DFT results

zinc-blende carborundum; optB88-vdW; cell volume per atom 10.7 Å^3/atom; vs measured: volume = 10.35 Å³/atom (diffraction)
rock-salt tin(II) selenide (space group Fm-3m); r²SCAN; cell volume per atom 27.1 Å^3/atom; vs measured: volume = 27.27 Å³/atom (diffraction)
zinc-blende indium monoantimonide; PET-OMat-S (machine-learned potential); cell volume per atom 36.5 Å^3/atom; vs measured: volume = 34.12 Å³/atom (diffraction)
monoclinic In2Ga2AlP5 (space group Cm); SevenNet-l3i5 (machine-learned potential); cell volume per atom 22.9 Å^3/atom
Hf3Zr2S10 (space group C2/m); PBE+D3(BJ); cell volume per atom 21.7 Å^3/atom
monoclinic In3Al2P2As3 (space group Cm); GGA-PBEsol; cell volume per atom 24.8 Å^3/atom
rhombohedral CaHfO2F2 (space group R3m); DFT-LDA; cell volume per atom 11.6 Å^3/atom
ZrO2 (space group P42/nmc); DFT-LDA; cell volume per atom 10.8 Å^3/atom; vs measured: volume = 11.16 Å³/atom (diffraction)
cubic Rb3Bi (space group Fm-3m); PBE+D3; cell volume per atom 46.2 Å^3/atom
triclinic SbI3F8 (space group P-1); DFT-LDA; cell volume per atom 17.3 Å^3/atom
antimonselite (antimony(III) selenide); rev-vdW-DF2; cell volume per atom 27.4 Å^3/atom; vs measured: volume = 26.92 Å³/atom (diffraction)
monoclinic LiBi7SbInTe14 (space group Pm); MACE-MPA-0+D3(BJ) (machine-learned potential); cell volume per atom 32.3 Å^3/atom
SnBiSbTe4 (space group R3m); rev-vdW-DF2; cell volume per atom 33.4 Å^3/atom
tetragonal Fe2B (space group I4/mcm); GGA-PBEsol; cell volume per atom 8.7 Å^3/atom; vs measured: volume = 9.24 Å³/atom (diffraction)
orthorhombic HfSiO4 (hafnium(IV) silicate) (space group Fmmm); GGA-PBEsol; cell volume per atom 23.5 Å^3/atom; vs measured: HfSiO4 (I41/amd): volume = 10.73 Å³/atom (diffraction)
cubic AlSb (aluminium antimonide) (space group F-43m); r²SCAN; cell volume per atom 29.6 Å^3/atom; vs measured: volume = 28.86 Å³/atom (diffraction)